At the DFT (r2SCAN) level, wurtzite GaN in P63mc (+3% biaxial strain in the (11-20) plane) shows a V/N of 12 Å³ per atom. Measurements on unstrained GaN (P63mc) find a volume of 11.52 Å³/atom (diffraction).
According to DFT (r2SCAN), Ga3InN3As in P3m1 has a V/N of 15 Å³ per atom.
At the DFT (r2SCAN) level, YRbO2 in R-3m shows a V/N of 20 Å³ per atom.
According to hybrid DFT (HSE06), TiBiSe2 in P-6m2 has a V/N of 24 Å³ per atom.
According to vdW-DF2, LaFCl2 in R3m has a V/N of 25 Å³ per atom.
According to DFT (r2SCAN), B2NP in Pmn21 (at 9 GPa) has a V/N of 8 Å³ per atom.
According to DFT (r2SCAN), FeNi3Al4 in P4/mmm (+1.2% biaxial strain in the (100) plane) has a V/N of 12 Å³ per atom.
According to DFT (PBEsol), orthorhombic Ag2SO4 in Fddd has a V/N of 14 Å³ per atom. When it is measured, the volume is 13.40 Å³/atom (diffraction).
According to r2SCAN+SOC, W5Nb3 in P-4m2 has a V/N of 17 Å³ per atom.
According to DFT (r2SCAN), CaAg4Au in R3m has a V/N of 20 Å³ per atom.
At the DFT (PBEsol) level, CdHgZn2S4 in R3m shows a V/N of 22 Å³ per atom.
According to rev-vdW-DF2, ScZrPSe in R3m has a V/N of 20 Å³ per atom.